Hf4CN3 (space group P-3m1) by MACE-MPA-0 (machine-learned potential) => second-order elastic constant C44 113.1 GPa, ν_VRH 0.272, polycrystalline longitudinal sound velocity 5.874 km/s, speed of sound (shear waves, polycrystal) 3.287 km/s, elastic Debye temperature θD 476.3 K
Au2TlKTe2(11-20) surface (space group P-3m1), 11.6 Å film by r2SCAN+SOC => electron affinity (EA) 3.61 eV
scandium oxybromide (space group Pmmn), sheet, 2 layers by rVV10 => energy of cleavage 0.28 J/m^2
PdRa2O3(010) surface (space group Immm), 8.2 Å film by r2SCAN meta-GGA => ionization energy 2.81 eV
In3AlN2P2 (space group P3m1), neutral Al-on-P antisite (next to 4 In), 32-atom cell, from the pure elements by optB88-vdW (remark: doubtful: it includes the strain energy of another functional's geometry) => energy of formation 1.58 eV
OsLaRb2O6(110) surface (space group Fm-3m), 9.0 Å film by HSE12s => N(E) within ~0.2 eV of EF 0.309 states/eV per atom
zincblende indium arsenide (space group F-43m), As-site P, 1 in 16 by HSE06 hybrid DFT => calculated largest energy gap near the Fermi level 0.566 eV, calculated gap between the highest occupied and lowest unoccupied levels 0.566 eV [expt.: undoped InAs (F-43m): band gap 0.41 eV (12 K, photoluminescence)]
Al2RhZr6 (space group P-62m), neutral vacant Al site, 27-atom cell, from the pure elements by PET-OMat-S (machine-learned potential) => energy of formation 2.41 eV
Cu2SiSe4 (space group I-42m) by PBEsol+DMFT => largest screened d-shell local moment in the paramagnetic phase 0.024 Bohr magnetons, largest equal-time local magnetic moment of any d shell 0.434 Bohr magnetons, quasi-particle mass in units of the bare band mass 1.010
V2Pd3 (space group Cmcm), (100) surface, 13.5 Å film by r2SCAN meta-GGA => magnetic moment per atom 0.75 μB per atom
Zn2CaSrSi2(11-20) surface (space group P-3m1), 10.5 Å film by DFT (PBEsol) => N(E) within ~0.2 eV of EF 0.148 states/eV per atom
Sb2STe2, neutral vacant S site (6-fold site) in a sheet, 40-atom cell by HISS+SOC (remark: doubtful: the cells may differ in a second way, such as a distortion that only some of them made, so their differences needn't come from the stated change) => ionization energy 5.86 eV